Within PBEsol+DMFT, rhombohedral RhNaSe₂ in R3m, no. 160 (on the lattice of AgRhSe2) is found to have a largest lasting moment of a d shell in the paramagnet of 0.018 μB and a largest instantaneous moment of a d shell of 1.157 μB.
orthorhombic ZnNiLa₂Si₂ in Pmm2, no. 25 was studied in PET-OMat-S (machine-learned potential), where its shear modulus (Hill average) equals 39.09 GPa, its Young's modulus (Hill average) equals 100.8 GPa, its Poisson's ratio (Hill average) equals 0.289, its longitudinal speed of sound in a polycrystal equals 4.736 km/s, its transverse speed of sound in a polycrystal equals 2.579 km/s and its elastic Debye temperature equals 307.7 K.
monoclinic TiHf₂S₆ in C2/m, no. 12 was studied in MACE-MPA-0+D3(BJ) (machine-learned potential), where its volume equals 20.7 Å³ per atom.
orthorhombic Pb₂GeSeTe₂ in Imm2, no. 44 was studied in DFT-HSE06, where its computed band gap equals 0.95 eV.
rhombohedral bismuth iron oxide in R3c, no. 161 (-1% biaxial strain in the (10-10) plane) was studied in AM05, where its net magnetic moment equals 0.00 μB per atom. Experimentally, BiFeO3 (perovskite) has a saturation moment per atom of 0.01 μB (in a saturating field, 5 K, weak ferromagnetism of canted antiferromagnet, epitaxial film, SQUID magnetometry).
Within TM, tetragonal Al₄GaN₂P₃ in I4̄m2, no. 119 is found to have a volume of 15.6 Å³ per atom.
rock-salt stannous selenide was studied in BEEF-vdW, where its volume equals 28.7 Å³ per atom. When SnSe (Fm-3m) is measured, the volume is 27.27 Å³/atom (diffraction).
Within DFT-PBEsol, monoclinic ordered ScTa₀.₅Nb₀.₅Se₄ in C2, no. 5 is found to have a lowest optical phonon at the zone centre (negative if imaginary) of 44.86 cm⁻¹.